DFT results

crystal, symmetry, case, method, remark, result, experimental value
rock-salt RbH, Fm-3m, -, GW (G0W0@PBE), -, computed bandgap 5.2 eV, "optical gap 4.91 eV (at an unstated temperature, by optical transmission)"
Sr2H2BrCl, P4mm, -, rev-vdW-DF2, -, ΔH_mix relative to SrHCl (P4/nmm) and SrHBr (P4/nmm) 7.011 meV/atom, -
BN, F-43m, +2% biaxial strain in the (001) plane, DFT-PBEsol, -, ν (Hill average) 0.106; polycrystalline P-wave velocity 15.66 km/s; polycrystalline shear wave velocity 10.39 km/s; ΘD (elastic) 1858 K, "unstrained BN (cubic, F-43m): Poisson's ratio 0.15; unstrained BN (zinc blende, F-43m): transverse speed of sound 10780 m/s, or 10.78 km/s (average calculated from measured elastic moduli); unstrained BN (zincblende, F-43m): longitudinal speed of sound 16420 m/s (orientational average, from measured elastic moduli), Debye temperature 1700 K (derived from infrared spectrum, infrared spectroscopy)"
ZrTa3C4, Pm-3m, -, PET-OMAD-S (machine-learned potential), -, Hill shear modulus 157.5 GPa; Hill-averaged Young's modulus 398.5 GPa; ω_max(Γ) of the simulation cell 667.1 cm-1; ΔH_mix relative to ZrC (Fm-3m) and TaC (Fm-3m) -23.05 meV/atom; ν (Hill average) 0.265; polycrystalline P-wave velocity 6.271 km/s, -
Li4H3I, Pm-3m, -, DFT (LDA), -, bulk modulus K 28 GPa, -
CaF2-type CoSi2, -, -, LDA (VWN), -, computed bandgap 0.0 eV, -
K2MgZnF6, Fm-3m, -, DFT-PBE, -, computed bandgap 5.8 eV, -
GaAl2P3, P3m1, -, PW91, -, computed lowest direct bandgap 1.956 eV, -
CsBr2F, P4/mmm, -, DFT-PBEsol, -, frequency of the lowest Γ-point optical mode (negative values denote imaginary frequencies) -29.12 cm-1, -
zircon-type ScPO4, I41/amd, -, DFT-PBEsol, -, bulk modulus K 167 GPa, -
TaTi3C4, Pm-3m, -, SCAN, doubtful: it includes the strain energy of another functional's geometry, E_f -1.0 eV/atom, -
hcp Y, P63/mmc, -, DFT-PBE, -, V/N 33 A^3/atom, volume 33.01 Å³/atom (diffraction)